Calculations on AlTi4Ge in I422, tetragonal with r²SCAN (remark: without LO-TO splitting) yield a top optical phonon of 423 cm⁻¹. With DD-PBE0, we obtain for half-Heusler IrTaGe (biaxial ε∥ = +1.6%, (110) plane) a theoretical band gap of 1.16 eV. In experiments on unstrained IrTaGe (cubic half-Heusler (LiAlSi-type), F-43m), the band gap is 1.64 eV (ceramic, 300 K, UV-vis diffuse reflectance). Calculations on Ag2Pt5Pd in Immm, orthorhombic (under uniaxial strain of +1.6% in the [001] direction, other dimensions fixed) with r²SCAN yield a lowest optical phonon at the zone centre (negative if imaginary) of 69.36 cm⁻¹. With r²SCAN, we obtain for AlGa2P3 in I-4m2, tetragonal (biaxial ε∥ = +1%, (001) plane) an energy relative to the unstrained cell of 1.626 meV/atom and a mean in-plane stress, positive in tension of 1.410 GPa.